Band gap: calculated and measured

NaYbSe2 (R-3m): experiment: 1.9 eV (optical absorption) | calculated: GGA-PBEsol 0.00 eV; r²SCAN 0.00 eV; WC 0.00 eV; r2SCAN+rVV10 0.00 eV; HSE 1.50 eV
CuNbO3 (C2/m): experiment: 2.0 eV (monoclinic); 1.89 eV (powder, diffuse reflectance) | calculated: r²SCAN 1.23 eV; HSE 2.24 eV; mBJ 0.67 eV; GGA-PBEsol 1.10 eV; GW (G₀W₀@r2SCAN) 2.39 eV
LiCu3TiSe4 (P-43m): experiment: 1.86 eV (powder, diffuse reflectance) | calculated: GGA-PBE 1.27 eV; r²SCAN 1.47 eV; GGA-PBEsol 1.28 eV; HISS 2.55 eV; HSE 2.21 eV
rock-salt MnSe: experiment: 2.5 eV (NaCl type) | calculated: r²SCAN 1.51 eV; GW (G₀W₀@r2SCAN) 2.41 eV; r2SCAN+rVV10 1.45 eV; HSE 2.31 eV; GGA-PBE 0.60 eV
LaSi3N5 (P212121): experiment: 4.5 eV (optical gap, as the onset of absorption, at an unstated temperature, by diffuse reflectance) | calculated: DD-r2SCANH with spin-orbit coupling 5.39 eV; r²SCAN 3.70 eV; HSE 4.72 eV; DD-RSH-CAM 5.40 eV; r2SCAN+rVV10 3.70 eV
CuWO4 (P-1): experiment: 2.3 eV; 2.25 eV | calculated: mBJ 2.11 eV; GGA-PBE 0.76 eV; HSE 2.79 eV; r²SCAN 1.48 eV; MS2 0.93 eV
hexagonal α-Al2S3: experiment: 4.1 eV | calculated: HSE 3.92 eV; vdW-DF-C09 3.00 eV; GGA-PBE 3.09 eV; HSE06@PBE 4.11 eV; GGA-PBEsol 3.00 eV
beta-RuP4 (P-1): experiment: 0.64 eV (h, triclinic, powder, 400 to 550 K, thermal gap, twice the resistivity activation energy, resistivity vs temperature) | calculated: r²SCAN 1.31 eV; mBJ 1.48 eV; GGA-PBEsol 1.04 eV; DFT-LDA 1.05 eV; GW (G₀W₀@r2SCAN) 1.63 eV
rock-salt VC (Fm-3m): experiment: 0 eV (NaCl type, a metal, no gap) | calculated: HSE 0.00 eV; GW (G₀W₀@PBE) 0.00 eV; r²SCAN 0.00 eV; RPBE 0.00 eV; DFT-LDA 0.00 eV
NaSb3F10 (P63): experiment: 5.0 eV (optical gap, at an unstated temperature) | calculated: rev-vdW-DF2 4.89 eV; G0W0 with spin-orbit coupling 8.18 eV; HSE 6.34 eV; r²SCAN 5.50 eV
CeNi (Cmcm): experiment: 0 eV (a metal, no gap) | calculated: WC 0.00 eV; HSEsol+SOC 0.00 eV; GGA-PBEsol 0.00 eV; optB86b-vdW 0.00 eV; HSE 0.00 eV
CoSn (P6/mmm): experiment: 0 eV (metallic, no gap) | calculated: r2SCAN+rVV10 0.00 eV; GGA-PBE 0.00 eV; GGA-PBEsol 0.00 eV; r²SCAN 0.00 eV
Cs2MnP2Se6 (P21/c): experiment: 2.19 eV (powder, 295 K, diffuse reflectance) | calculated: HSE 2.69 eV; r2SCAN+rVV10 1.82 eV
2H-WSe2 (P63/mmc): experiment: 1.2 eV (2H); 1.35 eV (295 K, optical absorption and photoresponse); 1.25 eV (an indirect gap, at an unstated temperature) | calculated: PBE0 2.16 eV; r²SCAN 1.10 eV; GGA-PBEsol 0.95 eV; GGA-PBE 0.88 eV; DFT-LDA 0.84 eV
BaAl(BO3)F2 (P-62c): experiment: 7.52 eV (optical gap, UV absorption edge) | calculated: an optimally tuned hybrid with spin-orbit coupling 10.32 eV; TASK 9.21 eV; GGA-PBEsol 6.29 eV; r2SCANh 8.18 eV; PBE+D4 6.52 eV
BaMn2As2 (I4/mmm): experiment: 0.86 eV (single crystal, infrared transmission) | calculated: r²SCAN 0.59 eV; DFT-LDA 0.00 eV; optB86b-vdW 0.00 eV; GW (G₀W₀@r2SCAN) 0.69 eV; GGA-PBEsol 0.00 eV